DFT results

TlSe-type In0.5Ga0.5Se (I4/mcm), ε_biax = -0.75% in the (110) plane by r²SCAN => volume 25.9 Å³/atom
cobalt copper cadmium nitride (Co3Cu3Cd2N2) (P-4m2) by PET-OMat-S (machine-learned potential) => volume 11.9 Å³/atom
AgAlSeS (I212121) by PET-OMat-S+D3(BJ) (machine-learned potential) => volume 22.4 Å³/atom
molybdenum carbide (Mo6C5) (C2/m) by LAK => volume 11.7 Å³/atom
Ta-Cu compound TaCu (Pm-3m), initial structure: CsCl type by ADP (force field) => volume 16.0 Å³/atom
AlGaP2 (P4/mmm) by PBEsol => volume 16.3 Å³/atom
SnGa4Se7 (Pc) by r²SCAN => volume 27.1 Å³/atom [measured: volume 26.25 Å³/atom (293 K, diffraction)]
tantalum tin sulfide (Ta3SnS6) (P63/mcm), ε_biax = +1% in the (11-20) plane by SevenNet-0 (machine-learned potential) => volume 22.0 Å³/atom
iron tantalum oxide (Fe4Ta2O9) (P-3c1), ε_biax = -0.75% in the (0001) plane by PBE => volume 11.2 Å³/atom
HfZrSi3 (Cc) by PBE => volume 16.5 Å³/atom
vanadium tungsten carbide (VWC) (P3m1) by PBE => volume 11.8 Å³/atom
Nb-Mo-Co compound Nb3Mo3Co7 (R3m), -1% [0001] uniaxial strain by MACE-MPA-0 (machine-learned potential) => volume 13.1 Å³/atom
Fe-Pt-Ni compound FePtNi (P3m1), ε_biax = +1% in the (0001) plane by PW91 => volume 13.4 Å³/atom
lanthanum lead tin oxide (La2PbSnO6) (R-3), ε_biax = -1% in the (0001) plane by MACE-MPA-0+D3(BJ) (machine-learned potential) => volume 16.0 Å³/atom
hafnium aluminum nitride (Hf4AlN3) (P63/mmc) by PW91 => volume 13.8 Å³/atom
NbZrO4 (P4/mmm) by MACE-MPA-0 (machine-learned potential) => volume 11.0 Å³/atom